Crystal & Space group & System & Theory & Result & measured \\
\hline
monoclinic C6H4BCl3N2Se & C2/m, no. 12 & P = 6 GPa & TASK & calculated Eg 1.50 eV & - \\
hexagonal Mg2ZnAl & P6_3/mmc, no. 194 & - & PBEsol & heat of formation 0.04 eV/atom & - \\
rocksaline MgWN2 & - & - & mBJ & calculated lowest direct band-gap energy E_dir 1.981 eV & - \\
hexagonal YLiO2 & P6_3/mmc, no. 194 & - & HSE06 & mean atomic volume 14.9 Å3/atom & YLiO2 (P21/c): volume 12.87 Å³/atom (diffraction) \\